DFT results

| crystal | symmetry | case | functional | remark | result | experimental value |
|---|---|---|---|---|---|---|
| CsPbFBr2 | P4/mmm | -2.25% uniaxial strain along [110] | MACE-MPA-0+D3(BJ) (machine-learned potential) | - | average volume per atom 35.3 Å3/atom | - |
| CrNbS2Se2 | P2/m | +2.4% uniaxial strain along [010] | vdW-DF2 | - | total magnetic moment per atom 0.44 μB/atom | - |
| TaWMoAl | F-43m | - | LDA | - | mean density of states in a window of roughly ±0.2 eV centred on EF 1.022 states/eV per atom; mean Fermi speed 3.759 10⁵ m/s | - |
| beta-Si3N4 | P63/m | - | optB88-vdW | - | calculated minimum direct energy gap 4.581 eV | Si3N4 (c (cubic), Fd-3m): band gap 4.8 eV |
| Ni2MnHg | Fm-3m | on the lattice of Ni2MnIn | PBE | - | mean density of states in a window of roughly ±0.2 eV centred on EF 0.666 states/eV per atom; mean Fermi speed 4.293 10⁵ m/s; spin polarization near the Fermi level -38.09 %; maximum site-projected spin moment 3.608 Bohr magnetons | - |
| RhCuAl6 | P-6m2 | at 2.5 GPa | WC | - | average volume per atom 15.0 Å3/atom | - |
| W2SSe3 | P-3m1 | - | PET-OMat-S+D3(BJ) (machine-learned potential) | - | average volume per atom 19.4 Å3/atom | - |
| PbMnCl6 | Pmma | - | vdW-DF-cx | doubtful: it includes the strain energy of another functional's geometry | heat of formation -0.89 eV per atom | - |
| delafossite InAgO2 | - | - | PBEsol | doubtful | average high-frequency dielectric constant 5.669; orientationally averaged refractive index in the long-wavelength limit 2.381 | - |
| Ca4SeTe3 | P-4m2 | - | rVV10 | - | calculated Eg 2.20 eV | - |
| In8Te3Se3S2 | Pm | - | r2SCAN+D3(BJ) | - | directionally averaged hole effective mass (harmonic mean) 0.230 m₀ | - |
| NiAs-type PtSb | P6_3/mmc | - | PBE | - | average volume per atom 21.4 Å3/atom | volume 20.20 Å³/atom (diffraction) |